Computed values

LAK predicts that VSn (P213) has a volume per atom of 18.3 Å^3/atom.
GGA-PBEsol gives K2 Pt1 Te2 (Immm) a volume per atom of 31.6 Å^3/atom.
HSE gives Mg2 Pb2 S5 Sn1 (R3m) (+1.2% uniaxial strain along [0001]) a volume per atom of 22.6 Å^3/atom.
GFN1-xTB (tight binding) predicts that Al1 B3 N4 (P-43m) (+3% uniaxial strain along [111]) has a volume per atom of 7.4 Å^3/atom.
r²SCAN gives Mg1 Pt2 Si1 (I4/mmm) a volume per atom of 14.6 Å^3/atom.
LAK gives Ca1 Co2 Ge1 Si1 (I4mm) a volume per atom of 15.7 Å^3/atom.
r²SCAN gives Ac1 La1 Rb2 Se4 (P2/m) a volume per atom of 35.5 Å^3/atom.
r²SCAN gives B2 In2 O4 S1 Se1 (Cm) a volume per atom of 17.6 Å^3/atom.
r²SCAN gives Pd1 Si2 V2 (Immm) a volume per atom of 13.6 Å^3/atom.
HSE predicts that Pd2 Tl3 (P-3m1) (-1.6% biaxial strain in the (10-10) plane) has a volume per atom of 22.0 Å^3/atom.
r²SCAN gives Ag1 F6 Ga1 Rb2 (P-3m1) a volume per atom of 18.8 Å^3/atom.
r²SCAN gives Al1 H1 K1 Sb1 (R3m) a volume per atom of 26.1 Å^3/atom.
r2SCAN+SOC gives Ca1 Se2 Y1 (R-3m) a volume per atom of 24.7 Å^3/atom.
r²SCAN gives inverse Heusler Mn2NiSn (remark: not the ground state) a volume per atom of 15.2 Å^3/atom.
PET-OMat-S+D3(BJ) (machine-learned potential) gives γ′-GaSe (R-3m) (-4.5% biaxial strain in the (0001) plane) a volume per atom of 22.8 Å^3/atom. Experiment gives unstrained GaSe (P63/mmc) a volume of 24.24 Å³/atom (diffraction).
HSEsol predicts that Si1 Sn7 (R3m) has a volume per atom of 32.1 Å^3/atom.
PET-OMAD-S (machine-learned potential) predicts that Hg1 Tl1 (Pm-3m) has a volume per atom of 26.5 Å^3/atom. Measurements on it find a volume of 25.64 Å³/atom (diffraction).
r²SCAN predicts that In4 Sc4 Ti3 Zr1 (C2/m) has a volume per atom of 21.4 Å^3/atom.
GGA-PBEsol predicts that MnNi5 (Cmmm) has a volume per atom of 10.7 Å^3/atom.
DFT-LDA gives Au1 Cd5 Pd2 (Cmmm) a volume per atom of 17.1 Å^3/atom.
LAK gives K1 Li1 Te2 Zn1 (P3m1) a volume per atom of 30.5 Å^3/atom.
SevenNet-0 (machine-learned potential) gives Ge2 La1 Ni2 (I4/mmm) a volume per atom of 17.6 Å^3/atom.
r²SCAN predicts that Au1 Ti1 Zn1 (P4mm) has a volume per atom of 16.0 Å^3/atom.
HSE gives F6 Lu1 Zr1 (Fm-3m) a volume per atom of 19.1 Å^3/atom.
r²SCAN gives Al1 Ge1 Ni1 (F-43m) a volume per atom of 14.6 Å^3/atom.
GGA-PBEsol predicts that SrAuAs (P63/mmc) has a volume per atom of 24.1 Å^3/atom.
PET-OMat-S (machine-learned potential) predicts that Au1 Ca1 Ge1 (P-6m2) has a volume per atom of 21.5 Å^3/atom. Experimentally, Au1 Ca1 Ge1 (Pnma) has a volume of 20.76 Å³/atom (diffraction).
GGA-PBEsol predicts that Ga1 Sc1 Se3 Te1 Zn1 (P1) has a volume per atom of 27.1 Å^3/atom.
HSE predicts that La2 Ni1 Te1 (R-3m) has a volume per atom of 29.7 Å^3/atom.
GGA-PBEsol predicts that Mg7CdO8 (Cmmm) has a volume per atom of 9.9 Å^3/atom.
r2SCAN-L predicts that Nb2WAu2 (I4/mmm) has a volume per atom of 17.4 Å^3/atom.
MS1 gives Ag1 Au1 Cu2 Si4 Sr2 (C222) a volume per atom of 18.5 Å^3/atom.